zinc-blende BP (No. 216), -3% strain along the [110] axis, no transverse cell relaxation by GFN1-xTB (tight binding) (remark: without LO-TO splitting) -> highest zone-center phonon 822 cm-1 [measured: unstrained BP (zinc blende, F-43m): highest zone-centre phonon = 794 cm⁻¹ (300 K, Raman scattering)]
LiNbS3 (R-3), +0.75% uniaxial strain along [1-100] by HSE06@PBE -> computed smallest direct gap 2.097 eV
Ga2SbAs (P3m1) by MACE-MPA-0 (machine-learned potential) -> lowest optical phonon at the zone centre (negative if imaginary) 51.06 cm⁻¹
LiMgAlF6 (P312) by DFT-PBEsol -> bulk modulus 91 GPa
AlN, -0.5% strain applied along the [1-100] axis by HSE06@PBE -> computed band gap 5.58 eV [measured: unstrained AlN (P63mc): band gap = 6.0 eV (direct)]
Ba2CuHgO4 (No. 123), +0.8% isotropic strain within the (100) plane by DFT-PBEsol -> volume 18.2 Å³/atom
CdI2-type Cl2V by LDA (VWN) (remark: not the ground state) -> magnetic moment 1.00 μB/atom
β-SSn, -0.8% strain applied along the [001] axis by rev-vdW-DF2 -> energy relative to the unstrained cell 0.340 meV/atom, uniaxial stress, positive in tension -0.522 GPa
AgCu (No. 156), -0.75% isotropic strain within the (11-20) plane by DFT (LDA) -> volume 13.6 Å³/atom
Sr2Mn3CuO6 (Fmmm) by DFT-r2SCAN -> computed gap between filled and empty bands at the mesh's k-points, which can be wider than the band gap (0 if under 0.1 eV) 0.13 eV
AsPPbZn (No. 156) by MACE-MPA-0 (machine-learned potential) -> bulk modulus 29 GPa
HgZnTe2 (P3m1) by DFT (LDA) -> volume 30.5 Å³/atom
BaMoS3 (No. 194), -0.8% isotropic strain within the (11-20) plane by DFT-PBEsol -> lattice constant a 6.610 Å, lattice constant c 5.710 Å, density 5.029 g/cm³, mean distance to the nearest neighbour 2.596 Å, shortest distance from S to its first shell of neighbours 2.417 Å, longest distance from S to its first shell of neighbours 2.422 Å
AlB5N6 (Amm2) by PET-MAD-S 1.6+D3(BJ) (machine-learned potential) -> volume 10.3 Å³/atom
ordered Ta0.5Nb0.5Sb (No. 44) by PET-OMAD-S (machine-learned potential) -> volume 20.7 Å³/atom
Cd3Nb (No. 221) by DFT-PBE -> bulk modulus 93 GPa